DFT results

As measured, Li0.5Ag0.5GaSe2 (alloy, I-42d) has a band gap of 2.2 eV. LiAgGa2Se4 in I-4 was studied in DD-RSH-CAM, where its calculated direct gap E_g,dir equals 2.779 eV.
Within r²SCAN, CsRbK2ZnSb2 in R3m is found to have a calculated direct gap E_g,dir of 1.219 eV.
As measured, LiGaS2 (orthorhombic Pna21) has a band gap of 4.15 eV (single crystal, optical absorption). Within PBEsol, LiGaS2 in P-4m2 is found to have a calculated direct gap E_g,dir of 2.190 eV.
Li2CdSiSe2STe in Cm (+2.4% biaxial strain in the (001) plane) was studied in DD-r2SCANH, where its calculated direct gap E_g,dir equals 3.032 eV.
When NaBr (Fm-3m) is measured, the band gap is 7.5 eV (NaCl structure, approximate value). Within TM, rock salt sodium bromide is found to have a calculated direct gap E_g,dir of 4.549 eV.
Within GW (G0W0@r2SCAN), Rb2TlPO4 in Imm2 (on the lattice of K2TlPO4) is found to have a calculated direct gap E_g,dir of 6.099 eV.
ZnSnF6 (zinc hexafluorostannate) in R-3 was studied in HSE06, where its calculated direct gap E_g,dir equals 6.273 eV.
Within DD-RSH-CAM, CaLa2ZrO6 in R3 is found to have a calculated direct gap E_g,dir of 7.506 eV.
Experiment gives unstrained BeSe (zincblende, F-43m) a smallest direct gap of 5.5 eV (direct gap at zone centre). wurtzite beryllium selenide (+4.5% shear strain between [1-100] and [11-20]) was studied in evGW0@r2SCAN, where its calculated direct gap E_g,dir equals 5.270 eV.
As measured, unstrained In2S3 (β, I41/amd) has a smallest direct gap of 2.03 eV (300 K, optical). Within evGW0@r2SCAN, In2S3 (indium(III) sulfide) in R-3c (+1.5% shear strain between [0001] and [1-100]) is found to have a calculated direct gap E_g,dir of 1.720 eV.
In the lab, KInSe2 (C2/c) shows an optical gap of 2.71 eV (at an unstated temperature, from a Tauc plot of absorption, on a film). KInSe2 in I-4m2 was studied in TPSS, where its calculated direct gap E_g,dir equals 1.164 eV.
In experiments on WS2 (P63/mmc), the smallest direct gap is 1.97 eV (roughly, as the A exciton's energy, at an unstated temperature, by spectroscopic ellipsometry, on exfoliated multilayer flakes). 2H-WS2 in P63/mmc (+3% uniaxial strain along [11-20], other dimensions held) was studied in optB88-vdW, where its calculated direct gap E_g,dir equals 1.542 eV.
Within RS-DDH, GaAl3BAs5 in R3m (-1.5% biaxial strain in the (0001) plane) is found to have a calculated direct gap E_g,dir of 0.874 eV.
Within HSE06, Al2PSb in Pmc21 is found to have a calculated direct gap E_g,dir of 1.456 eV.
InAl4P4As in R3m was studied in LAK, where its calculated direct gap E_g,dir equals 2.830 eV.
Within HSE06, Ba2CaSeO6 in Fm-3m is found to have a calculated direct gap E_g,dir of 4.436 eV.
Within HSE06, Cd2SnSiP4 in I-4 (+1.2% biaxial strain in the (110) plane) is found to have a calculated direct gap E_g,dir of 1.871 eV.
Within BLYP+U, LaScCu2O2Te2 in P4mm (on the lattice of LuScCu2O2Te2) is found to have a calculated direct gap E_g,dir of 1.053 eV.
Rb2TeS2 in Cmc21 was studied in HLE16, where its calculated direct gap E_g,dir equals 1.598 eV.
Within r²SCAN, B2S3 (diboron trisulfide) in Cmc21 (-0.5% uniaxial strain along [100]) is found to have a calculated direct gap E_g,dir of 2.422 eV.
Tl2Ga2S3Te in P3m1 (at 0.5 GPa) was studied in evGW0@r2SCAN, where its calculated direct gap E_g,dir equals 0.719 eV.
Within PBEsol, MgCd5S2Te4 in P3m1 (at 1.5 GPa) is found to have a calculated direct gap E_g,dir of 0.186 eV.
Mg2PbSnSe4 in P2/m was studied in HSE06, where its calculated direct gap E_g,dir equals 0.997 eV and its orientationally averaged effective hole mass (harmonic average) equals 0.263 mₑ.
Within HSE06, NaGeP in R3m is found to have a calculated direct gap E_g,dir of 2.173 eV.